Calculated properties

crystal	space group	system	theory	remark	result	observed
PtPdMg2	C2/m, no. 12	(010) surface, film thickness 7.5 Å	DFT-PBE	-	electron work function 3.70 eV	-
orthorhombic barium hydride	-	lanthanum on the barium site, 1-in-8 replacement	DFT (r2SCAN)	doubtful	total spin moment per cell 0.386 μ_B; largest single-site spin moment (m_max) 0.052 μ_B	-
ordered Sn0.25Ge0.375Si0.375	P3m1, no. 156	indium on the germanium site (site 3 of 3), 1-in-12 replacement	PBE+rVV10L	doubtful	total spin moment per cell 0.280 μ_B; largest single-site spin moment (m_max) 0.036 μ_B	-
calcium selenate (CaSeO4)	P6222, no. 180	neutral interstitial oxygen, 36-atom cell, chemical potentials of the pure elements	DFT-PBEsol	-	formation energy E_f 1.88 eV	-
GaAl2N3	P2, no. 3	carbon on the nitrogen site (next to 2 Al and 2 Ga), 1-in-12 replacement	r2SCAN+D4	doubtful: it includes the strain energy of another functional's geometry	substitution energy E_sub 4.50 eV	-
K4Na4O2ICl3	Amm2	-	DFT-PBEsol	doubtful: it relaxed to a cell whose proportions differ from the given one's by over 8%	mean atomic volume 27.2 Å^3/atom	-
AlBN2	P3m1, no. 156	(11-20) surface, film thickness 7.1 Å	DFT (r2SCAN)	doubtful: it includes the strain energy of another functional's geometry	γ_surf 1.21 J/m2	-
TiTaAl4	Amm2, no. 38	(010) surface, film thickness 5.8 Å	PET-MAD-S 1.6 (machine-learned potential)	-	γ_surf 1.99 J/m2	-
Nb2STeSe2	-	sheet	r2SCAN+rVV10	-	electron work function 5.49 eV	-
CoNiSi2	Pmc21, no. 26	-	DFT-PBE	doubtful: it includes the strain energy of another functional's geometry	E_form -0.48 eV per atom	-
Li3Cu2O4	C2/m, no. 12	-	optB88-vdW	-	near-Fermi-level density of states (DOS, window half-width ≈ 0.4 eV) 0.371 states/eV per atom; largest single-site spin moment (m_max) 0.000 μ_B	-
PdNi4	R-3m	-	DFT-PBE	-	lattice parameter a 2.587 Å; lattice parameter c 30.96 Å; volumetric mass density 9.468 g/cm3; avg. NN distance r_NN 2.493 Å; minimum interatomic distance 2.470 Å	-
WNi	P4/mmm, no. 123	-	DFT (r2SCAN)	-	near-Fermi-level density of states (DOS, window half-width ≈ 0.2 eV) 0.836 states/eV per atom; Fermi velocity averaged over the Fermi surface 4.357 10⁵ m/s	-
HfSnS2Se2	-	neutral missing hafnium atom in a sheet, cell size N_atoms = 36	DFT (r2SCAN)	doubtful	near-Fermi-level density of states (DOS, window half-width ≈ 0.4 eV) 0.097 states/eV per atom	-
Ga3Al2NP4	R3m, no. 160	(11-20) surface, film thickness 7.5 Å	DFT-PBEsol	-	CBM depth below vacuum 4.16 eV	-
PtS	P42/mmc	(101) surface, 12.1 Å film	SevenNet-l3i5 (machine-learned potential)	-	γ_surf 0.65 J/m2	-
Ba2CaPbO	P4/mmm, no. 123	-	PBE+D3(BJ)	-	calculated E_g 0.00 eV	-
NbAs2	I4/mmm	(110) surface, 9.6 Å film	DFT-PBEsol	-	avg. NN distance r_NN 2.629 Å; separation of the film's two opposite outermost atomic planes 7.395 Å; minimum interatomic distance 2.543 Å	-
ordered Ga0.5Al0.5N	P3m1, no. 156	-	DFT (LDA)	-	calculated E_g 2.94 eV	-
titanium diselenide (TiSe2)	-	hafnium on the titanium site in a sheet, 1-in-12 replacement	RPBE	-	near-Fermi-level density of states (DOS, window half-width ≈ 0.4 eV) 0.255 states/eV per atom	-
monoclinic sodium azide	-	-	DFT-PBEsol	-	unit cell dimension b 3.657 Å; volumetric mass density 1.873 g/cm3; avg. NN distance r_NN 1.505 Å; average bond length from Na to its 6 closest atoms 2.500 Å	a = 6.211, b = 3.658, c = 5.323 Å (on the paper's own axes); NaN3 (F5_1, trigonal, R-3m): density = 1.846 g/cm³
Ba7Ga4As9	Pmmn	neutral Ba vacancy (7-fold site), 40-atom cell	DFT (r2SCAN)	-	near-Fermi-level density of states (DOS, window half-width ≈ 0.4 eV) 0.245 states/eV per atom	-
SnSi5C6	R3, no. 146	neutral missing carbon atom (site 3 of 4), 24-atom cell, chemical potentials of the pure elements	DFT-PBE	-	formation energy E_f 4.73 eV	-
Cd3ZnS2Se2	P3m1	Ag substituting for Zn, 1 in 4	DFT-PBEsol	-	calculated maximum gap around the Fermi energy 0.671 eV; calculated occupied-unoccupied gap 0.000 eV	-